Calculated properties

1. Tl2TeS3 (space group Pnma, No. 62): r2SCAN theoretical band gap 1.51 eV [experimental value: smallest direct gap 1.61 eV (UV/Vis/NIR absorption)]
2. ZrTiInN (space group P63mc): HSE06 theoretical band gap 0.00 eV
3. La2CdIn5 (space group I4/mmm): r2SCAN+rVV10 theoretical band gap 0.00 eV
4. TaBiCaO5 (space group Pbca, No. 61): HSE06 theoretical band gap 4.33 eV
5. Al2AuTh (space group Cmcm, No. 63): r2SCAN theoretical band gap 0.00 eV
6. Zn5Se4S (space group I-4, No. 82): HSE06 theoretical band gap 2.53 eV [experimental value: ZnS0.2Se0.8 (P63mc): band gap 2.84 eV (nanostructure, UV-vis absorption edge)]
7. Co3Mn2Th (space group P6/mmm, No. 191): OFR2 theoretical band gap 0.00 eV
8. Zn2Ag3K (space group Cmcm, No. 63): r2SCAN theoretical band gap 0.00 eV
9. Pb2SrBaO6 (space group Pmc21, No. 26): HSE06 theoretical band gap 1.09 eV
10. HgCu2SiTe3Se (space group Cm, No. 8): HSE06 theoretical band gap 0.71 eV
11. BiPb3Ba4O12 (space group P2/m, No. 10): r2SCAN theoretical band gap 0.00 eV [experimental value: BaPb0.75Bi0.25O3 (alloy, perovskite): band gap 0 eV (a metal, no gap)]
12. Dy2SrO4 (space group Pnma, No. 62): PBE0 (remark: 4f levels left out) theoretical band gap 6.00 eV
13. CdMg2O3 (space group P-3m1, No. 164): DD-RSH-CAM with spin-orbit coupling theoretical band gap 5.04 eV
14. YInN2 (space group Pmma): HSE06 theoretical band gap 1.35 eV
15. CsHoZnTe3 (space group Cmcm): HSE06 (remark: 4f levels left out) theoretical band gap 2.14 eV [experimental value: band gap 2.12 eV (orthorhombic, approximate)]
16. HgMg14CuO16 (space group Pmmm, No. 47): r2SCAN+U theoretical band gap 1.54 eV
17. otavite (CdCO3) (space group R-3c): HSE06 theoretical band gap 4.71 eV
18. Y2TeS2 (space group Immm, No. 71): HSE06 theoretical band gap 2.57 eV
19. Gd3FeO6 (space group Cmc21): r2SCAN theoretical band gap 2.56 eV
20. CaLu2O4 (space group Pnma): HSE06 theoretical band gap 5.35 eV
21. TiCu4Se4 (space group P-43m, No. 215): HSE06 theoretical band gap 2.13 eV [experimental value: smallest direct gap 1.35 eV (cubic, Cu-disordered, powder, UV-Vis spectrophotometry)]
22. Rb2ZnSnTe4 (space group I-42m): HSE06 theoretical band gap 1.44 eV
23. AgAlTe2 (space group I-42d), start: r²SCAN: GW (G0W0 from r2SCAN) theoretical band gap 2.37 eV [experimental value: band gap 2.27 eV (chalcopyrite, direct)]
24. TlKSe (space group P21/m, No. 11): HSE06 theoretical band gap 2.04 eV
25. CdAg2SiSeS3 (space group Pc, No. 7): r2SCAN+rVV10 theoretical band gap 1.73 eV
26. ZrNF (space group P21/c): DD-r2SCANH with spin-orbit coupling theoretical band gap 3.81 eV
27. monoclinic MgBa2Si2O7: HSE06 theoretical band gap 6.32 eV [experimental value: MgBa2Si2O7 (phase not stated): band gap 7.44 eV (approximate, host of Eu-doped phosphor, photoluminescence excitation)]
28. BiSbSeBr (space group R-3m): HSE06 (remark: without spin-orbit coupling) theoretical band gap 0.56 eV
29. orthorhombic perovskite ScYO3: PBE0 theoretical band gap 7.13 eV [experimental value: ScYO3 (amorphous): band gap 6.0 eV (film)]
30. SnHgCu2Se2S2 (space group C2, No. 5): HSE06 theoretical band gap 0.44 eV
31. berthierite (FeSb2S4): HSE06 theoretical band gap 1.75 eV
32. BeSr2O3 (space group Cmce, No. 64): r2SCAN theoretical band gap 4.51 eV